Relaxed structures from a DFT study of Pt on Cd's site in CdS (P63mc)

They can include metastable forms and reference structures, such as a clean host or a free molecule. Learned potentials proposed many of the starting structures, and made any amorphous part.

A periodic cell (Cd47PtS48, charge -1, atomic moments summing to 0.7 μB), relaxed in r2SCAN+rVV10:
96
Lattice="0 0 13.4722 12.4308 7.1769 0 0 14.3539 0" pbc="T T T"
Cd 3.908 2.369 0.003
Cd 10.409 6.01 0.018
Cd 6.204 13.162 0.012
Cd 12.403 16.704 0.003
Pt 12.032 8.976 0.5
S 2.14 6.039 2.502
S 6.22 5.969 2.542
S 8.368 9.549 2.503
S 0.033 9.562 2.548
S 4.212 9.572 2.542
S 2.114 13.119 2.547
S 10.378 13.169 2.495
S 4.211 16.741 2.539
S 8.317 16.736 2.539
S 0.264 2.438 2.606
S 6.254 13.15 2.559
S 10.362 20.289 2.558
Cd 10.545 8.392 3.177
Cd 0.053 4.86 3.292
Cd 6.293 8.365 3.349
Cd 8.341 11.936 3.344
Cd 4.138 4.771 3.379
Cd 2.126 8.404 3.378
Cd 0.024 11.961 3.373
Cd 4.186 11.95 3.393
Cd 2.226 15.469 3.447
Cd 6.265 15.542 3.394
Cd 10.388 15.541 3.369
Cd 8.277 19.125 3.381
S 0.018 4.813 5.846
S 10.39 8.381 5.778
S 4.151 4.769 5.929
S 2.098 8.379 5.921
S 6.237 8.374 5.896
S 0.035 11.961 5.919
S 4.156 11.97 5.938
S 8.306 11.97 5.891
S 6.22 15.562 5.941
S 10.367 15.554 5.913
S 8.291 19.136 5.921
S 2.119 15.531 5.967
Cd 0.012 2.409 6.648
Cd 6.22 5.986 6.746
Cd 10.38 6.012 6.674
Cd 0.014 9.564 6.745
Cd 8.338 9.562 6.684
Cd 10.386 13.15 6.741
Cd 2.076 5.977 6.753
Cd 4.174 9.571 6.756
Cd 2.086 13.154 6.819
Cd 6.24 13.16 6.754
Cd 8.302 16.748 6.768
Cd 4.155 16.75 6.836
S 0.016 2.478 9.181
S 8.289 9.574 9.23
S 10.368 20.331 9.219
S 2.069 5.984 9.285
S 6.211 5.978 9.288
S 0.003 9.565 9.284
S 4.158 9.587 9.296
S 6.226 13.167 9.293
S 10.375 13.162 9.275
S 8.271 16.755 9.307
S 4.077 2.363 9.372
S 2.069 13.211 9.355
Cd 10.419 8.406 9.976
Cd 4.135 4.781 10.137
Cd 8.308 4.812 10.129
Cd 2.083 8.374 10.121
Cd 6.237 8.376 10.12
Cd 4.147 11.982 10.137
Cd 8.308 11.957 10.111
Cd 10.356 15.55 10.125
Cd 6.198 15.559 10.149
Cd 12.425 19.143 10.113
Cd 0.001 4.815 10.238
Cd 1.936 1.252 10.273
S 10.384 8.322 12.493
S 8.281 11.979 12.644
S 12.428 19.093 12.645
S 4.12 4.779 12.669
S 2.076 8.371 12.656
S 6.245 8.387 12.659
S 12.429 11.785 12.707
S 4.099 11.997 12.676
S 10.304 15.538 12.66
S 6.079 15.569 12.686
S 8.301 19.139 12.664
S 1.688 1.292 12.813
Cd 1.969 5.938 13.415
Cd 8.388 9.567 13.426
Cd 10.454 13.102 13.401
Cd 6.207 5.972 13.465
Cd 4.15 9.582 13.469
Cd 2.008 13.232 13.47
Cd 8.202 16.734 13.464

A periodic cell (Cd23PtS24, charge +3, net moment 1 μB), relaxed in HSE06:
48
Lattice="8.2872 0 -6.7361 -4.1436 7.1769 -6.7361 4.1436 7.1769 6.7361" pbc="T T T"
S 4.118 4.772 -7.587
S 2.061 8.381 -7.624
S 6.18 8.392 -7.643
Cd 6.249 13.044 -6.751
Cd 4.134 2.434 -6.701
Cd 2.054 5.986 -6.725
Cd 6.071 6.054 -6.727
Cd 8.281 9.522 -6.732
Cd 4.124 9.592 -6.727
S 8.28 2.493 -4.525
S 0.004 9.568 -4.261
S 6.236 13.169 -4.251
S 4.144 2.405 -4.182
S -2.075 5.966 -4.161
S 2.044 5.988 -4.183
S 6.176 6.017 -4.23
S 4.143 9.583 -4.213
S 8.3 9.555 -4.19
Cd 6.16 1.153 -3.396
Cd 0.012 4.76 -3.412
Cd 4.126 4.817 -3.39
Cd 8.259 4.933 -3.404
Cd -1.999 8.355 -3.417
Cd 2.083 8.384 -3.384
Cd 6.207 8.401 -3.37
Cd 0.042 11.933 -3.384
Cd 8.264 11.945 -3.382
Cd 4.159 11.97 -3.393
S 4.126 4.767 -0.86
S 8.291 4.8 -0.897
S 0.01 11.908 -0.855
S 4.139 11.984 -0.858
S 1.806 1.209 -0.791
S 2.064 8.338 -0.846
S 6.285 8.352 -0.838
S 10.641 8.466 -0.784
S -0.035 4.581 -0.664
Cd 4.172 9.563 -0.098
Pt 0.027 2.407 -0.043
Cd 4.164 2.415 -0.029
Cd 6.207 5.963 -0.011
Cd 2.171 6.012 0.06
Cd 2.054 13.003 0.06
S 6.226 5.97 2.521
S 4.167 9.593 2.468
S 2.11 5.986 2.571
Cd 2.12 8.406 3.232
Cd 6.192 8.357 3.232

A periodic cell (Cd23PtS24, charge +2, net moment 2 μB), relaxed in HSE06:
48
Lattice="8.2872 0 -6.7361 -4.1436 7.1769 -6.7361 4.1436 7.1769 6.7361" pbc="T T T"
S 4.09 4.777 -7.577
S 2.056 8.394 -7.603
S 6.191 8.368 -7.597
Cd 6.253 13.155 -6.767
Cd 4.141 2.423 -6.709
Pt 8.271 2.377 -6.726
Cd 2.036 5.994 -6.711
Cd 6.086 6.01 -6.714
Cd 8.281 9.543 -6.74
Cd 4.133 9.596 -6.715
S 8.401 2.456 -4.409
S 4.156 2.382 -4.176
S 2.039 5.977 -4.167
S 6.197 5.985 -4.206
S 0.034 9.569 -4.216
S 4.157 9.59 -4.194
S 8.294 9.573 -4.202
S 6.24 13.204 -4.248
S -2.061 5.963 -4.146
Cd 6.241 1.208 -3.394
Cd 0 4.736 -3.37
Cd 4.129 4.794 -3.383
Cd 8.28 4.869 -3.372
Cd -1.982 8.354 -3.375
Cd 2.106 8.375 -3.359
Cd 6.222 8.384 -3.379
Cd 0.038 11.953 -3.38
Cd 4.17 11.993 -3.392
Cd 8.264 11.962 -3.376
S 8.298 4.817 -0.854
S 10.568 8.521 -0.88
S 4.128 11.977 -0.85
S 4.111 4.758 -0.844
S 2.056 8.31 -0.82
S 6.273 8.353 -0.843
S -0.006 11.936 -0.849
S 1.848 1.2 -0.715
S -0.112 4.565 -0.713
Cd 4.165 9.552 -0.079
Cd 4.132 2.396 0.009
Cd 2.074 5.939 0.032
Cd 6.187 5.967 0.002
Cd 2.05 13.036 0.07
S 6.229 5.998 2.541
S 4.183 9.576 2.476
S 2.093 5.979 2.554
Cd 2.108 8.405 3.221
Cd 6.197 8.371 3.353

A periodic cell (Cd23PtS24, charge +1, net moment 3 μB), relaxed in HSE06:
48
Lattice="8.2872 0 -6.7361 -4.1436 7.1769 -6.7361 4.1436 7.1769 6.7361" pbc="T T T"
S 4.121 4.777 -7.577
S 2.056 8.383 -7.595
S 6.206 8.353 -7.6
Cd 6.184 5.959 -6.753
Cd 6.227 13.14 -6.75
Cd 4.135 2.409 -6.707
Pt 8.274 2.386 -6.737
Cd 2.054 5.985 -6.735
Cd 8.282 9.549 -6.738
Cd 4.142 9.566 -6.73
S 8.293 2.392 -4.361
S 4.138 2.393 -4.175
S -2.06 5.974 -4.173
S 2.063 5.984 -4.194
S 6.217 5.983 -4.225
S 0.013 9.576 -4.217
S 4.154 9.577 -4.2
S 8.305 9.56 -4.196
S 6.225 13.161 -4.222
Cd 6.211 1.184 -3.391
Cd 0.015 4.759 -3.384
Cd 4.146 4.802 -3.383
Cd 8.284 4.807 -3.397
Cd -2.041 8.374 -3.396
Cd 2.086 8.379 -3.372
Cd 6.227 8.374 -3.378
Cd 0.022 11.96 -3.375
Cd 4.152 11.972 -3.375
Cd 8.282 11.953 -3.379
S 8.293 4.785 -0.864
S 1.93 1.266 -0.774
S 0 4.626 -0.783
S 4.143 4.788 -0.844
S 2.056 8.334 -0.835
S 6.242 8.369 -0.839
S 10.475 8.447 -0.782
S -0.002 11.946 -0.838
S 4.114 11.987 -0.836
Cd 4.141 9.566 -0.051
Cd 4.14 2.415 -0.007
Cd 2.089 5.959 0.028
Cd 6.216 5.979 0.003
Cd 2.039 13.141 0.03
S 6.224 6 2.544
S 4.151 9.572 2.494
S 2.082 5.99 2.56
Cd 2.103 8.395 3.35
Cd 6.193 8.386 3.359

A periodic cell (Cd23PtS24, net moment 2 μB), relaxed in HSE06:
48
Lattice="8.2872 0 -6.7361 -4.1436 7.1769 -6.7361 4.1436 7.1769 6.7361" pbc="T T T"
Cd 4.164 4.812 -10.113
S 4.123 4.772 -7.572
S 2.02 8.381 -7.567
S 6.209 8.312 -7.54
Cd 6.241 5.894 -6.739
Cd -2.107 6.027 -6.736
Cd 2.05 5.973 -6.731
Cd 4.125 9.552 -6.743
Pt 8.107 2.275 -6.541
S 4.164 2.372 -4.209
S 8.404 2.478 -4.183
S -2.031 5.988 -4.185
S 2.057 5.964 -4.184
S 6.231 5.984 -4.199
S 0.032 9.577 -4.21
S 4.156 9.597 -4.2
S 8.294 9.601 -4.231
S 6.257 13.218 -4.227
Cd 6.294 1.258 -3.379
Cd 4.155 4.775 -3.397
Cd 2.097 8.368 -3.381
Cd 6.236 8.387 -3.401
Cd 4.177 12.013 -3.409
Cd 2.049 1.234 -3.322
Cd 0.002 4.726 -3.318
Cd 8.317 4.859 -3.316
Cd -2.009 8.372 -3.337
S 10.446 8.414 -0.959
S 4.138 4.768 -0.854
S 6.236 8.373 -0.863
S 0 11.95 -0.85
S 4.105 11.998 -0.864
S 1.842 1.29 -0.762
S -0.032 4.522 -0.761
S 8.292 4.801 -0.789
S 2.051 8.301 -0.841
Cd 4.134 9.573 -0.093
Cd 4.042 2.375 -0.013
Cd 2.012 5.875 -0.029
Cd 6.186 5.991 0.003
Cd 10.387 6.029 -0.036
Cd 8.339 9.539 -0.028
Cd -0.004 9.554 -0.031
S 4.176 9.582 2.44
S 2.093 5.989 2.506
S 6.226 6.026 2.543
Cd 2.107 8.402 3.241
Cd 4.167 4.797 3.348

A periodic cell (Cd23PtS24, charge -1, net moment 1 μB), relaxed in HSE06 with forces of up to 0.12 eV/Å left:
48
Lattice="8.2872 0 -6.7361 -4.1436 7.1769 -6.7361 4.1436 7.1769 6.7361" pbc="T T T"
Cd 4.179 4.788 -10.087
S 1.976 8.384 -7.654
S 4.131 4.771 -7.551
S 6.205 8.336 -7.5
Cd 6.291 5.897 -6.762
Cd 2.05 6.003 -6.782
Cd 4.066 9.541 -6.806
Cd -2.135 6.038 -6.74
Cd 6.25 13.146 -6.741
Pt 7.928 1.854 -6.213
S 4.138 2.344 -4.185
S -2.034 5.961 -4.193
S 2.105 5.978 -4.232
S 6.235 5.977 -4.198
S 0.058 9.551 -4.23
S 4.167 9.587 -4.244
S 8.331 9.572 -4.202
S 6.239 13.128 -4.199
S 8.511 2.451 -4.078
Cd 6.35 1.231 -3.544
Cd 4.169 4.753 -3.389
Cd 8.347 4.871 -3.363
Cd 2.128 8.361 -3.388
Cd 6.239 8.381 -3.411
Cd 4.137 11.981 -3.395
Cd 0.042 4.808 -3.274
Cd -1.937 8.307 -3.286
Cd 2.018 1.221 -3.227
S 10.387 8.32 -0.902
S 2.089 8.354 -0.853
S 6.226 8.376 -0.869
S -0.001 11.909 -0.865
S 4.092 11.999 -0.857
S -0.005 4.653 -0.8
S 4.128 4.76 -0.844
S 8.274 4.79 -0.818
S 1.737 1.268 -0.686
Cd 1.988 5.92 -0.062
Cd 4.157 9.591 -0.052
Cd 3.973 2.336 -0.046
Cd 6.185 5.985 -0.007
Cd 0.013 9.537 -0.002
Cd 8.338 9.532 -0.007
S 2.124 6.029 2.495
S 6.212 6.027 2.542
S 4.206 9.629 2.47
Cd 4.152 4.769 3.33
Cd 2.175 8.424 3.317

A periodic cell (Cd23PtS24, charge -2), relaxed in HSE06:
48
Lattice="8.2872 0 -6.7361 -4.1436 7.1769 -6.7361 4.1436 7.1769 6.7361" pbc="T T T"
Cd 4.196 4.777 -10.068
S 2.047 8.384 -7.728
S 4.148 4.805 -7.535
S 6.242 8.321 -7.548
Cd 4.114 9.548 -6.872
Cd 6.337 5.879 -6.759
Cd 2.051 6.033 -6.817
Cd -2.105 6.088 -6.761
Cd 4.175 2.415 -6.662
Cd 6.336 13.235 -6.634
Pt 7.487 1.845 -6.006
S 2.098 5.979 -4.258
S 4.168 9.539 -4.281
S 0.083 9.561 -4.262
S -2.023 5.941 -4.206
S 6.249 5.988 -4.197
S 8.334 9.572 -4.223
S 4.026 2.395 -4.143
S 8.505 2.476 -4.068
S 6.203 13.033 -4.117
Cd 6.262 1.22 -3.675
Cd 4.169 4.787 -3.377
Cd -1.96 8.328 -3.371
Cd 2.121 8.353 -3.4
Cd 6.252 8.389 -3.399
Cd 4.094 11.906 -3.375
Cd 0.053 4.794 -3.278
Cd 8.353 4.845 -3.345
Cd 2.024 1.175 -3.196
S 2.091 8.349 -0.862
S 10.223 8.32 -0.912
S 6.219 8.393 -0.859
S 0.019 11.934 -0.861
S 0.035 4.635 -0.809
S 4.168 4.782 -0.834
S 8.351 4.814 -0.79
S 4.104 11.968 -0.836
S 1.89 1.28 -0.728
Cd 4.066 2.315 -0.113
Cd 2.012 5.906 -0.058
Cd 6.247 5.991 -0.028
Cd 0.014 9.553 -0.025
Cd 4.148 9.57 -0.026
S 2.126 6.036 2.494
S 6.214 5.997 2.522
S 4.202 9.607 2.49
Cd 4.143 4.765 3.325
Cd 2.172 8.425 3.343

A periodic cell (Cd23PtS24, charge +4), relaxed in HSE06:
48
Lattice="8.2872 0 -6.7361 -4.1436 7.1769 -6.7361 4.1436 7.1769 6.7361" pbc="T T T"
Cd 1.963 8.291 -10.101
S 4.116 4.773 -7.599
S 2.077 8.389 -7.612
S 6.213 8.382 -7.626
Pt 8.244 2.389 -6.752
Cd 6.073 6.038 -6.75
Cd 4.029 2.467 -6.668
Cd 2.063 5.995 -6.734
Cd 4.152 9.575 -6.714
Cd 6.215 13.031 -6.727
S 8.29 2.34 -4.521
S 6.216 5.972 -4.266
S 4.133 2.412 -4.162
S -2.081 5.962 -4.156
S 2.07 5.99 -4.197
S 0.026 9.585 -4.233
S 4.155 9.575 -4.208
S 8.285 9.556 -4.198
S 6.218 13.153 -4.241
Cd 0.027 4.742 -3.552
Cd 4.151 4.828 -3.4
Cd 8.273 4.915 -3.375
Cd -1.933 8.33 -3.38
Cd 2.1 8.379 -3.386
Cd 6.212 8.367 -3.399
Cd 8.252 11.935 -3.389
Cd 0.046 11.952 -3.371
Cd 4.144 11.952 -3.377
S 4.162 4.805 -0.873
S 8.275 4.782 -0.884
S 2.045 8.342 -0.856
S 6.257 8.347 -0.864
S 0.038 4.467 -0.793
S 10.556 8.522 -0.764
S -0.002 11.961 -0.848
S 4.131 12.008 -0.845
S 1.814 1.389 -0.718
Cd 4.152 9.567 -0.129
Cd 4.266 2.497 0.021
Cd 2.211 6.031 0.049
Cd 6.227 5.989 0.025
Cd 0.007 9.561 0.003
Cd 2.047 13.018 0.074
S 4.134 9.553 2.443
S 2.101 5.957 2.551
S 6.23 5.992 2.556
Cd 2.08 8.383 3.207
Cd 6.174 8.383 3.229

A periodic cell (Cd23PtS24, charge +2), relaxed in HSE06:
48
Lattice="8.2872 0 -6.7361 -4.1436 7.1769 -6.7361 4.1436 7.1769 6.7361" pbc="T T T"
S 4.132 4.754 -7.566
S 2.038 8.372 -7.614
S 6.157 8.401 -7.645
Cd 6.282 13.062 -6.758
Cd 4.26 2.383 -6.717
Cd 2.059 5.966 -6.712
Cd 6.069 6.072 -6.682
Cd 8.278 9.485 -6.713
Cd 4.1 9.597 -6.716
S 8.253 2.601 -4.511
S -0.023 9.55 -4.271
S 4.151 2.396 -4.183
S -2.063 5.983 -4.154
S 2.012 5.982 -4.164
S 6.142 6.052 -4.176
S 8.319 9.548 -4.165
S 4.132 9.591 -4.196
S 6.253 13.186 -4.241
Cd 6.217 1.2 -3.407
Cd 4.099 4.808 -3.377
Cd 8.247 4.952 -3.395
Cd -2.089 8.401 -3.445
Cd 2.06 8.384 -3.375
Cd 0.031 11.915 -3.382
Cd 4.168 11.993 -3.4
Cd 8.283 11.954 -3.369
Cd -0.009 4.773 -3.258
Cd 6.204 8.433 -3.327
S 8.3 4.811 -0.876
S 0.016 11.856 -0.851
S 4.152 11.963 -0.864
S 1.797 1.09 -0.836
S 4.097 4.737 -0.842
S 2.084 8.331 -0.827
S 6.316 8.36 -0.797
S 10.722 8.413 -0.781
S -0.079 4.664 -0.567
Cd 4.057 2.342 -0.06
Pt 0.104 2.432 -0.051
Cd 4.192 9.56 -0.056
Cd 6.185 5.944 -0.029
Cd 2.131 5.993 0.083
Cd 2.06 12.979 0.053
S 6.215 5.954 2.507
S 4.182 9.631 2.505
S 2.113 6.011 2.598
Cd 6.195 8.338 3.245
Cd 2.157 8.419 3.301

A periodic cell (Cd23PtS24), relaxed in HSE06:
48
Lattice="8.2872 0 -6.7361 -4.1436 7.1769 -6.7361 4.1436 7.1769 6.7361" pbc="T T T"
Cd 4.128 4.822 -10.107
S 4.054 4.784 -7.566
S 2.04 8.399 -7.627
S 6.171 8.358 -7.579
Cd 4.232 2.382 -6.761
Cd 2.004 6.009 -6.704
Cd 6.103 5.991 -6.708
Cd 4.103 9.61 -6.748
Pt 8.054 2.279 -6.514
S 8.553 2.561 -4.28
S 6.278 13.271 -4.286
S 4.181 2.352 -4.199
S -2.031 5.943 -4.157
S 6.176 5.991 -4.167
S 0.093 9.561 -4.224
S 4.175 9.61 -4.208
S 8.294 9.61 -4.244
S 2.009 5.962 -4.147
Cd 6.401 1.329 -3.462
Cd 4.106 4.752 -3.38
Cd -1.941 8.343 -3.378
Cd 6.244 8.396 -3.391
Cd 4.212 12.044 -3.445
Cd 8.299 4.911 -3.329
Cd 2.143 8.367 -3.338
Cd 2.078 1.177 -3.23
Cd -0.03 4.699 -3.203
S 10.517 8.512 -1.043
S 6.284 8.347 -0.859
S -0.008 11.925 -0.873
S 4.139 11.94 -0.894
S 4.064 4.721 -0.831
S 8.298 4.856 -0.804
S 2.066 8.278 -0.798
S 1.819 1.13 -0.668
S -0.216 4.54 -0.636
Cd 10.427 6.104 -0.105
Cd 4.191 9.535 -0.076
Cd 4.008 2.297 -0.029
Cd 1.926 5.824 -0.008
Cd 6.138 5.958 -0.015
Cd -0.018 9.541 -0.046
Cd 2.076 13.063 0.024
S 2.104 6.007 2.518
S 6.233 6.009 2.525
S 4.258 9.594 2.469
Cd 2.144 8.442 3.141
Cd 4.176 4.779 3.329

A periodic cell (Cd23PtS24), relaxed in HSE06:
48
Lattice="8.2872 0 -6.7361 -4.1436 7.1769 -6.7361 4.1436 7.1769 6.7361" pbc="T T T"
Cd 4.137 4.819 -10.112
S 4.086 4.778 -7.57
S 6.194 8.327 -7.56
S 2.033 8.392 -7.601
Cd 4.203 2.374 -6.758
Cd 4.12 9.583 -6.75
Cd 6.181 5.927 -6.73
Cd 2.024 5.996 -6.714
Pt 8.014 2.234 -6.482
S 6.264 13.249 -4.263
S 4.18 2.359 -4.202
S 8.492 2.515 -4.212
S -2.032 5.957 -4.177
S 2.031 5.967 -4.165
S 6.195 5.984 -4.188
S 0.073 9.56 -4.216
S 4.17 9.608 -4.207
S 8.291 9.608 -4.243
Cd 6.358 1.297 -3.421
Cd 4.121 4.76 -3.383
Cd -1.961 8.344 -3.357
Cd 6.241 8.391 -3.399
Cd 4.197 12.032 -3.425
Cd 2.074 1.203 -3.267
Cd -0.013 4.718 -3.253
Cd 8.307 4.893 -3.336
Cd 2.134 8.365 -3.348
S 10.452 8.451 -1.015
S 6.254 8.362 -0.861
S -0.005 11.941 -0.862
S 4.114 11.982 -0.875
S 4.105 4.747 -0.839
S 8.293 4.824 -0.806
S 2.066 8.293 -0.809
S 1.823 1.242 -0.713
S -0.102 4.516 -0.704
Cd 10.403 6.066 -0.08
Cd 4.166 9.563 -0.08
Cd 4.034 2.338 -0.022
Cd 1.97 5.851 -0.019
Cd 6.164 5.974 -0.009
Cd -0.014 9.545 -0.045
Cd 2.047 13.156 0.008
S 2.106 6.001 2.51
S 6.23 6.018 2.535
S 4.233 9.593 2.455
Cd 2.13 8.431 3.173
Cd 4.174 4.779 3.337

A periodic cell (Cd23PtS24, charge +1, net moment 1 μB), relaxed in HSE06:
48
Lattice="8.2872 0 -6.7361 -4.1436 7.1769 -6.7361 4.1436 7.1769 6.7361" pbc="T T T"
S 2.061 8.387 -7.652
S 4.046 4.775 -7.566
S 6.145 8.403 -7.641
Cd -0.056 9.496 -6.769
Cd 4.225 2.406 -6.712
Cd 1.999 6.001 -6.711
Cd 5.998 6.079 -6.694
Cd 8.252 9.504 -6.739
Cd 4.103 9.63 -6.738
S 8.408 2.479 -4.523
S 6.233 13.199 -4.271
S 4.147 2.37 -4.169
S 2.007 5.973 -4.161
S 6.15 5.999 -4.176
S 0.03 9.547 -4.239
S 4.148 9.579 -4.208
S 8.295 9.556 -4.196
S -2.079 5.938 -4.14
Cd 6.302 1.24 -3.476
Cd 4.091 4.777 -3.364
Cd 8.264 4.829 -3.435
Cd -2.047 8.368 -3.448
Cd 0.021 11.929 -3.392
Cd 4.168 11.989 -3.406
Cd 8.243 11.952 -3.369
Cd -0.027 4.756 -3.258
Cd 2.093 8.372 -3.345
Cd 6.213 8.391 -3.344
S 8.304 4.841 -0.891
S -0.021 11.886 -0.857
S 4.142 11.909 -0.863
S 4.059 4.729 -0.82
S 2.069 8.316 -0.803
S 6.303 8.347 -0.813
S 10.639 8.552 -0.839
S 1.9 1.017 -0.701
S -0.228 4.708 -0.644
Pt 0.186 2.486 -0.165
Cd 10.418 6.037 -0.075
Cd 2.005 5.929 0.049
Cd 6.168 5.935 -0.032
Cd 4.194 9.516 -0.017
Cd 2.06 12.931 0.079
S 6.216 5.966 2.514
S 4.206 9.591 2.537
S 2.09 6.003 2.575
Cd 2.123 8.418 3.309
Cd 6.21 8.322 3.405

A periodic cell (Cd23PtS24, charge +4), relaxed in DD-RSH-CAM:
48
Lattice="8.2872 0 -6.7361 -4.1436 7.1769 -6.7361 4.1436 7.1769 6.7361" pbc="T T T"
Cd 1.956 8.286 -10.101
S 4.116 4.774 -7.6
S 2.081 8.389 -7.613
S 6.211 8.386 -7.627
Pt 8.24 2.388 -6.757
Cd 6.068 6.042 -6.753
Cd 4.017 2.474 -6.661
Cd 2.064 5.996 -6.733
Cd 4.153 9.576 -6.708
Cd 6.214 13.02 -6.728
S 8.292 2.345 -4.54
S 6.216 5.973 -4.271
S 4.134 2.416 -4.156
S 2.068 5.993 -4.196
S 0.027 9.586 -4.235
S 4.155 9.576 -4.203
S 8.283 9.553 -4.196
S 6.218 13.152 -4.244
S -2.085 5.96 -4.148
Cd 0.027 4.74 -3.566
Cd 4.15 4.834 -3.403
Cd 8.269 4.92 -3.375
Cd -1.924 8.327 -3.38
Cd 2.101 8.38 -3.384
Cd 6.21 8.364 -3.399
Cd 0.05 11.95 -3.37
Cd 8.247 11.931 -3.389
Cd 4.146 11.951 -3.375
S 4.162 4.807 -0.874
S 8.273 4.779 -0.885
S 2.042 8.342 -0.854
S 6.259 8.344 -0.863
S 0.041 4.456 -0.783
S 10.563 8.528 -0.76
S -0.002 11.959 -0.847
S 4.131 12.011 -0.841
S 1.801 1.395 -0.71
Cd 4.152 9.567 -0.135
Cd 4.278 2.504 0.021
Cd 6.228 5.989 0.028
Cd 0.005 9.562 0.003
Cd 2.221 6.037 0.058
Cd 2.046 13.01 0.081
S 4.134 9.551 2.437
S 2.102 5.952 2.558
S 6.232 5.991 2.559
Cd 2.08 8.382 3.193
Cd 6.174 8.382 3.218

A periodic cell (Cd23PtS24, charge +3, net moment 1 μB), relaxed in DD-RSH-CAM:
48
Lattice="8.2872 0 -6.7361 -4.1436 7.1769 -6.7361 4.1436 7.1769 6.7361" pbc="T T T"
S 4.111 4.773 -7.587
S 2.066 8.382 -7.627
S 6.176 8.398 -7.649
Cd 6.251 13.041 -6.751
Cd 4.127 2.441 -6.693
Cd 2.052 5.989 -6.724
Cd 6.055 6.066 -6.727
Cd 8.279 9.52 -6.732
Cd 4.125 9.594 -6.724
S 8.276 2.49 -4.551
S 0.005 9.569 -4.264
S 6.235 13.166 -4.253
S 4.143 2.408 -4.176
S -2.077 5.963 -4.153
S 2.043 5.991 -4.182
S 6.172 6.019 -4.232
S 4.143 9.583 -4.209
S 8.3 9.552 -4.189
Cd 6.156 1.148 -3.398
Cd 0.012 4.76 -3.416
Cd 4.124 4.821 -3.389
Cd 8.256 4.938 -3.409
Cd -1.996 8.354 -3.423
Cd 2.081 8.385 -3.382
Cd 6.206 8.401 -3.368
Cd 0.045 11.931 -3.384
Cd 8.26 11.94 -3.382
Cd 4.16 11.969 -3.392
S 4.126 4.766 -0.858
S 8.292 4.799 -0.902
S 0.01 11.905 -0.855
S 4.141 11.982 -0.858
S 1.808 1.189 -0.785
S 2.061 8.336 -0.844
S 6.288 8.351 -0.835
S 10.657 8.483 -0.769
S -0.051 4.587 -0.654
Pt 0.047 2.415 -0.058
Cd 4.172 9.562 -0.102
Cd 4.171 2.414 -0.03
Cd 6.209 5.96 -0.012
Cd 2.176 6.013 0.066
Cd 2.055 12.985 0.07
S 6.228 5.968 2.521
S 4.168 9.595 2.466
S 2.112 5.986 2.578
Cd 2.123 8.409 3.23
Cd 6.192 8.355 3.227

A periodic cell (Cd23PtS24, charge +2, net moment 2 μB), relaxed in DD-RSH-CAM:
48
Lattice="8.2872 0 -6.7361 -4.1436 7.1769 -6.7361 4.1436 7.1769 6.7361" pbc="T T T"
S 4.088 4.777 -7.577
S 2.055 8.395 -7.604
S 6.19 8.368 -7.599
Cd 6.255 13.155 -6.767
Cd 4.141 2.425 -6.707
Pt 8.274 2.378 -6.728
Cd 2.036 5.995 -6.71
Cd 6.082 6.011 -6.713
Cd 8.279 9.543 -6.74
Cd 4.133 9.596 -6.714
S 8.4 2.458 -4.417
S 4.156 2.382 -4.174
S 2.037 5.978 -4.166
S 6.196 5.986 -4.206
S 0.035 9.569 -4.217
S 4.157 9.591 -4.193
S 8.295 9.573 -4.201
S 6.24 13.205 -4.249
S -2.061 5.962 -4.143
Cd 6.242 1.208 -3.394
Cd 0 4.734 -3.371
Cd 4.128 4.795 -3.384
Cd 8.278 4.871 -3.374
Cd -1.981 8.353 -3.379
Cd 2.106 8.376 -3.358
Cd 6.222 8.384 -3.379
Cd 0.04 11.953 -3.381
Cd 4.17 11.993 -3.392
Cd 8.263 11.961 -3.377
S 8.3 4.818 -0.855
S 10.578 8.528 -0.878
S 4.11 4.758 -0.845
S 2.054 8.307 -0.817
S 6.276 8.353 -0.841
S -0.006 11.935 -0.849
S 4.127 11.979 -0.85
S 1.842 1.198 -0.714
S -0.117 4.558 -0.709
Cd 4.166 9.553 -0.083
Cd 4.131 2.397 0.008
Cd 2.074 5.936 0.035
Cd 6.188 5.966 0.002
Cd 2.048 13.033 0.073
S 6.23 5.999 2.541
S 4.185 9.577 2.472
S 2.093 5.98 2.557
Cd 2.111 8.407 3.218
Cd 6.197 8.371 3.352

A periodic cell (Cd23PtS24, charge +1, net moment 3 μB), relaxed in DD-RSH-CAM:
48
Lattice="8.2872 0 -6.7361 -4.1436 7.1769 -6.7361 4.1436 7.1769 6.7361" pbc="T T T"
S 4.12 4.777 -7.577
S 2.056 8.384 -7.595
S 6.206 8.353 -7.601
Cd 6.182 5.961 -6.753
Cd 4.134 2.41 -6.706
Pt 8.276 2.387 -6.738
Cd 2.054 5.986 -6.735
Cd 8.282 9.548 -6.738
Cd 4.142 9.566 -6.729
Cd 6.227 13.138 -6.75
S 8.292 2.393 -4.361
S 4.138 2.393 -4.173
S -2.06 5.974 -4.171
S 2.062 5.985 -4.194
S 6.217 5.984 -4.225
S 0.014 9.576 -4.216
S 4.154 9.578 -4.199
S 8.305 9.559 -4.196
S 6.225 13.16 -4.221
Cd 6.21 1.183 -3.392
Cd 0.016 4.758 -3.385
Cd 4.145 4.803 -3.383
Cd 8.283 4.808 -3.398
Cd -2.04 8.374 -3.398
Cd 2.086 8.379 -3.372
Cd 6.226 8.374 -3.378
Cd 0.022 11.96 -3.375
Cd 4.152 11.972 -3.375
Cd 8.282 11.952 -3.38
S 8.293 4.785 -0.865
S 1.931 1.263 -0.774
S -0.001 4.629 -0.781
S 4.144 4.789 -0.844
S 2.055 8.332 -0.834
S 6.243 8.369 -0.838
S 10.475 8.447 -0.782
S -0.002 11.945 -0.838
S 4.114 11.988 -0.835
Cd 4.14 9.566 -0.054
Cd 4.14 2.416 -0.007
Cd 2.09 5.959 0.029
Cd 6.217 5.978 0.002
Cd 2.038 13.138 0.032
S 6.225 6 2.545
S 4.151 9.572 2.491
S 2.083 5.99 2.562
Cd 2.104 8.396 3.348
Cd 6.192 8.386 3.357
